Calculated properties

Formula & Symmetry & Theory & Remark & Result & experimental value \\
\hline
Cs2Hg3Se4 & Ibam & HSE06 & - & theoretical E$_{g}$^dir 2.28 eV; theoretical band gap with SOC 2.20 eV & band gap = 2.1 eV, optical gap = 2.1 eV (at an unstated temperature) \\
cubic AcGaO$_{3}$ & Pm-3m, no. 221 & r2SCAN & - & theoretical E$_{g}$^dir 4.02 eV & - \\
rhombohedral TlSmS$_{2}$ & R-3m, no. 166 & HSE06 & 4f levels left out & theoretical E$_{g}$^dir 3.09 eV & - \\
rhombohedral B$_{6}$P (boron subphosphide) & R-3m, no. 166 & HSE06 & - & theoretical E$_{g}$^dir 3.49 eV & - \\
orthorhombic CsLuCdTe$_{3}$ & Cmcm, no. 63 & HSE06 & - & theoretical E$_{g}$^dir 2.27 eV & - \\
HfSiO4 & I41/amd & HSE06 & - & theoretical E$_{g}$^dir 7.68 eV; theoretical band gap with SOC 7.28 eV & HfSiO4 (amorphous): band gap = 6.0 eV \\
double perovskite LiLa$_{2}$MoO$_{6}$ & - & r²SCANh & - & theoretical E$_{g}$^dir 1.26 eV; density 6.35 g/cm3; energy relative to competing phases 13 meV/atom & - \\
12R-Ba4CeMn3O12 & - & HSE06 & - & theoretical E$_{g}$^dir 3.82 eV & - \\
InMoO4 & Cmmm & r2SCAN & - & theoretical E$_{g}$^dir 0.87 eV & - \\
AgFe2Cl6 & C2 & r²SCAN+U+rVV10 & - & theoretical E$_{g}$^dir 1.07 eV & - \\
monoclinic Y$_{2}$(CN$_{2}$)$_{3}$ (yttrium cyanamide) & C2/m, no. 12 & HSE06 & - & theoretical E$_{g}$^dir 3.78 eV & - \\
LaYO2(O2) & Cm & HSE06 & - & theoretical E$_{g}$^dir 5.55 eV; density 5.75 g/cm3; energy relative to competing phases 43 meV/atom & - \\
tetragonal Ag$_{2}$AlBS$_{4}$ & I-4, no. 82 & HSE06 & - & theoretical E$_{g}$^dir 3.42 eV & - \\
rhombohedral Bi$_{2}$Se$_{2}$S & R-3m, no. 166 & HSE06 & - & theoretical E$_{g}$^dir 0.87 eV & - \\
orthorhombic CaLa$_{11}$In$_{8}$Ga$_{12}$O$_{48}$ & F222, no. 22 & r²SCANh & - & theoretical E$_{g}$^dir 0.32 eV; density 6.31 g/cm3; energy relative to competing phases 18 meV/atom & - \\
weberite-type Ho$_{3}$TaO$_{7}$ & - & HSE06 & 4f levels left out & theoretical E$_{g}$^dir 5.35 eV; theoretical band gap with SOC 5.02 eV & - \\